Simulation summary

compound	symmetry	system	method	result	experiment
Nb2CP MAX phase	-	-	PBEsol	lattice constant a 3.263 Å; unit-cell parameter c 11.54 Å	a = 3.28, c = 11.5 Å (powder)
tetragonal La2CuAl7	P4mm	-	r2SCAN	lattice constant a 4.316 Å; unit-cell parameter c 10.93 Å	-
orthorhombic La2AuAgAl6	Cmm2	Pb_Al center (next to 1 Ag and 4 Al), substituted fraction x = 1/18	PBEsol	lattice constant a 6.165 Å; cell parameter along the b axis 6.188 Å; unit-cell parameter c 10.94 Å; doped-site bond distance d_avg, averaged over the 5 nearest neighbours 2.827 Å; relative change in volume per atom 1.716 %	-
InAlN2	P3m1	Si substituting for N (next to 3 Al and 1 In), under +1.6% of biaxial strain in the (0001) plane (on the ordered crystal's own axes), 5.56% Si	PBEsol	lattice constant a 3.360 Å; unit-cell parameter c 5.506 Å; doped-site bond distance d_avg, averaged over the 4 nearest neighbours 2.389 Å; relative change in volume per atom 2.021 %	-
3R-CaSi2	R-3m	-	r2SCAN	lattice constant a 3.836 Å; unit-cell parameter c 15.85 Å; volumetric mass density 2.374 g/cm^3; mean nearest-neighbor separation 2.640 Å; minimum nearest-neighbour distance 2.413 Å	a = 3.825, c = 15.882 Å (3-layer polytype, powder X-ray diffraction); CaSi2 (C12, R-3m): density = 2.5 g/cm³
B2 RuAl	Pm-3m	-	PBEsol	lattice constant a 2.976 Å; volumetric mass density 8.066 g/cm^3; mean nearest-neighbor separation 2.577 Å; mean nearest-neighbour (NN) distance of aluminum for a coordination number of 8 2.577 Å	a = 2.992 Å (diffraction), density = 7.95 g/cm³ (B2)
tetragonal ordered ZnS0.5Te0.5	P-4m2	-	PBEsol	lattice constant a 4.051 Å; unit-cell parameter c 5.695 Å; volumetric mass density 5.160 g/cm^3; mean nearest-neighbor separation 2.428 Å; mean nearest-neighbour (NN) distance of sulfur for a coordination number of 4 2.376 Å	-
TiZrN2	P4/mmm	-	PBE	lattice constant a 3.148 Å; unit-cell parameter c 4.440 Å	-
trigonal FeNiCu	P3m1	Pt_Fe center, substituted fraction x = 1/9	PBEsol	lattice constant a 2.501 Å; unit-cell parameter c 6.169 Å; doped-site bond distance d_avg, averaged over the 12 nearest neighbours 2.547 Å; relative change in volume per atom 1.821 %	-
monoclinic ordered Sc0.875In0.125N	C2/m	-	PBE	lattice constant a 11.12 Å; cell parameter along the b axis 6.415 Å; unit-cell parameter c 5.558 Å	-
trigonal K2NaCl3	P-3m1	-	PBEsol	lattice constant a 4.235 Å; unit-cell parameter c 10.48 Å	-
rhombohedral PtTe	R-3m	-	r²SCAN+rVV10	lattice constant a 3.969 Å; unit-cell parameter c 20.25 Å	a = 3.963, c = 19.983 Å (ZrCl type, monoclinic structure described in idealised rhombohedral symmetry, hexagonal axes)
tetragonal cuprous sulfide	-	P_S center, 12.5% P substitution	r2SCAN	lattice constant a 4.060 Å; unit-cell parameter c 10.60 Å; doped-site bond distance d_avg, averaged over the 6 nearest neighbours 2.269 Å; relative change in volume per atom 0.026 %	-
cubic ordered ZnTe0.25Se0.75	P-43m	-	PBE	lattice constant a 5.854 Å; volumetric mass density 5.182 g/cm^3; mean nearest-neighbor separation 2.522 Å; mean nearest-neighbour (NN) distance of selenium for a coordination number of 4 2.507 Å	-
cubic La3GaBr3	Pm-3m	-	r2SCAN	lattice constant a 6.136 Å; volumetric mass density 5.219 g/cm^3; mean nearest-neighbor separation 3.068 Å; mean nearest-neighbour (NN) distance of lanthanum for a coordination number of 6 3.068 Å	a = 6.075 Å (diffraction)
L12 MnNi3	-	Al_Ni center, 4.17% Al substitution	PBEsol	lattice constant a 3.516 Å; doped-site bond distance d_avg, averaged over the 12 nearest neighbours 2.509 Å; relative change in volume per atom 0.953 %	-
monoclinic HfSn3S8	P2/m	As_S center (site 2 of 4), 6.25% As substitution	PBE+D3(BJ)	lattice constant a 6.357 Å; cell parameter along the b axis 3.628 Å; unit-cell parameter c 11.73 Å; doped-site bond distance d_avg, averaged over the 3 nearest neighbours 2.744 Å; relative change in volume per atom 0.658 %	-
trigonal TaSiC2	P3m1	As_C center (next to 4 Ta), substituted fraction x = 1/16	PBEsol	lattice constant a 3.189 Å; unit-cell parameter c 11.20 Å; doped-site bond distance d_avg, averaged over the 4 nearest neighbours 2.473 Å; relative change in volume per atom 1.356 %	-
monoclinic HfCoNiSi2	C2/m	Ge_Si center (next to 3 Co, 1 Ni and 1 Si), substituted fraction x = 1/12	r2SCAN	lattice constant a 10.37 Å; cell parameter along the b axis 3.707 Å; unit-cell parameter c 7.409 Å; doped-site bond distance d_avg, averaged over the 5 nearest neighbours 2.306 Å; relative change in volume per atom 0.673 %	-
beta-brass (CuZn)	-	-	PBEsol	lattice constant a 2.906 Å; volumetric mass density 8.722 g/cm^3; mean nearest-neighbor separation 2.517 Å; minimum nearest-neighbour distance 2.517 Å	a = 2.945 Å (CsCl type), density = 8.32 g/cm³ (zhanghengite, calculated from X-ray cell)
defect chalcopyrite HgGa2Se4	I-4	-	r2SCAN	lattice constant a 5.809 Å; unit-cell parameter c 10.85 Å	a = 5.715, c = 10.78 Å (defect chalcopyrite, 298 K)
W2MoN3	R32	-	PBEsol	lattice constant a 4.931 Å; unit-cell parameter c 8.581 Å	-
trigonal SnGe4C	P3m1	Ga_Sn center, substituted fraction x = 1/4	r2SCAN	lattice constant a 3.833 Å; unit-cell parameter c 9.675 Å; doped-site bond distance d_avg, averaged over the 4 nearest neighbours 2.404 Å; relative change in volume per atom -2.812 %	-
trigonal Co2NiSi6	P-3m1	Al_Co center, 12.5% Al substitution	PBEsol	lattice constant a 3.798 Å; unit-cell parameter c 9.326 Å; doped-site bond distance d_avg, averaged over the 8 nearest neighbours 2.478 Å; relative change in volume per atom 2.788 %	-
molybdenum	-	(110) thin film, thickness: approx. 9 Å	PBE	lattice constant a 3.158 Å; cell parameter along the b axis 4.466 Å; mean nearest-neighbor separation 2.659 Å; vertical height h between the lowest and highest atoms 6.531 Å	-
rhombohedral germanium	R-3m	+2% biaxial strain in the (111) plane	PBE	lattice constant a 4.153 Å; unit-cell parameter c 9.911 Å	-
tetragonal Sc3P2	P4/m	As_P center (8-fold site), 6.25% As substitution	PBE	lattice constant a 10.12 Å; unit-cell parameter c 3.769 Å; doped-site bond distance d_avg, averaged over the 8 nearest neighbours 2.866 Å; relative change in volume per atom 0.475 %	-
MgSn3O4	Cm	-	PBE+D3(BJ)	lattice constant a 5.163 Å; cell parameter along the b axis 4.363 Å; unit-cell parameter c 11.50 Å; volumetric mass density 5.782 g/cm^3; mean nearest-neighbor separation 2.099 Å; angle between the a and c axes of the conventional cell 99.79 deg	-
trigonal Mo4S2Se3Te3	P3m1	-	r²SCAN+rVV10	lattice constant a 3.355 Å; unit-cell parameter c 26.69 Å	-
Ta4Co6RhCu	Cm	Fe substituting for Co (site 1 of 4), 16.7% Fe	PBEsol	lattice constant a 8.344 Å; cell parameter along the b axis 4.776 Å; unit-cell parameter c 7.700 Å; doped-site bond distance d_avg, averaged over the 12 nearest neighbours 2.578 Å; relative change in volume per atom 0.464 %	-
InGaAsBi	Pmm2	under +2.4% of biaxial strain in the (100) plane ({100} on the underlying tetragonal axes)	PBE	lattice constant a 4.308 Å; cell parameter along the b axis 4.581 Å; unit-cell parameter c 6.536 Å	-
tetragonal protactinium(IV) bromide	I41/amd	-	PBEsol	lattice constant a 8.757 Å; unit-cell parameter c 7.931 Å	a = 8.824, c = 7.957 Å (diffraction)